First-principles data

PBEsol+SOC run on hexagonal LaPtGa (P6₃/mmc) finished: density of states within about 0.2 eV of the Fermi level = 0.717 states/eV per atom
OFR2 run on CuAl2-type FeGe₂, +2.4% biaxial strain in the (110) plane, other dimensions held finished: density of states within about 0.2 eV of the Fermi level = 0.449 states/eV per atom, spin polarisation near the Fermi level = -2.94 %, largest spin moment on one atom = 1.681 μB; vs lab value: unstrained FeGe2 (I4/mcm): ordered moment 1.2 μB (for Fe)
rVV10 run on rhombohedral NbBSe (R3̄m) finished: density of states within about 0.2 eV of the Fermi level = 0.247 states/eV per atom, shear modulus (Hill average) = 47.16 GPa, Young's modulus (Hill average) = 117.1 GPa, elastic constant C11 = 256.5 GPa, elastic constant C12 = 58.38 GPa, elastic constant C13 = 21.56 GPa
DFT-r2SCAN run on cubic MgHfNiZn (F4̄3m) finished: density of states within about 0.2 eV of the Fermi level = 0.514 states/eV per atom, mean Fermi velocity = 4.131 10⁵ m/s, Drude plasma energy (mean over directions) = 4.055 eV, resistivity times mean free path, ρλ (mean over directions) = 14.28 10⁻¹⁶ Ω m²
DFT (LDA) run on tetragonal La₄Ag₃Zn (P4/mmm), at 2 GPa finished: density of states within about 0.2 eV of the Fermi level = 1.042 states/eV per atom
WC run on TiCr2 (Fd-3m), +1.12% shear strain between [001] and [110] finished: density of states within about 0.2 eV of the Fermi level = 0.552 states/eV per atom
DFT-HSE06 run on cubic TiRuNiAl (F4̄3m) finished: density of states within about 0.2 eV of the Fermi level = 0.496 states/eV per atom, mean Fermi velocity = 5.677 10⁵ m/s
AM05 run on Z-phase TaCrN (P4/nmm), -1.5% biaxial strain in the (001) plane finished: density of states within about 0.2 eV of the Fermi level = 0.329 states/eV per atom, energy relative to the unstrained cell = 13.18 meV/atom, mean in-plane stress, positive in tension = -13.49 GPa
DFT-r2SCAN run on monoclinic PdAlTe₄ (C2/m), -2.4% biaxial strain in the (001) plane, other dimensions held finished: density of states within about 0.2 eV of the Fermi level = 0.398 states/eV per atom
DFT-r2SCAN run on MoO2I2 (C2/c), at 4 GPa finished: density of states within about 0.2 eV of the Fermi level = 0.124 states/eV per atom
LAK run on tetragonal TaPd (P4/nmm) finished: density of states within about 0.2 eV of the Fermi level = 0.466 states/eV per atom, mean Fermi velocity = 5.362 10⁵ m/s
DFT-HSE06 run on cubic Co₃Ge (Pm3̄m) finished: density of states within about 0.2 eV of the Fermi level = 0.269 states/eV per atom, spin polarisation near the Fermi level = 4.49 %, largest spin moment on one atom = 1.744 μB
DFT-r2SCAN run on VO3 (P6322) finished: density of states within about 0.2 eV of the Fermi level = 0.321 states/eV per atom, spin polarisation near the Fermi level = -100 %, largest spin moment on one atom = 0.422 μB
r2SCAN+rVV10 run on trigonal Ti₂PtS₂Se₄ (P3m1) finished: density of states within about 0.2 eV of the Fermi level = 0.188 states/eV per atom, shear modulus (Hill average) = 26.48 GPa, Young's modulus (Hill average) = 64.96 GPa, elastic constant C11 = 139.5 GPa, elastic constant C12 = 37.01 GPa, elastic constant C13 = 15.84 GPa
r2SCAN+SOC run on tetragonal CaYPt₂ (P4/mmm) finished: density of states within about 0.2 eV of the Fermi level = 0.425 states/eV per atom, mean Fermi velocity = 6.934 10⁵ m/s
DFT-PBEsol run on tetragonal ScHfZr₂ (P4/mmm) finished: density of states within about 0.2 eV of the Fermi level = 1.407 states/eV per atom, mean Fermi velocity = 3.428 10⁵ m/s, shear modulus (Hill average) = 41.27 GPa, Young's modulus (Hill average) = 107.2 GPa, elastic constant C11 = 126.6 GPa, elastic constant C12 = 68.81 GPa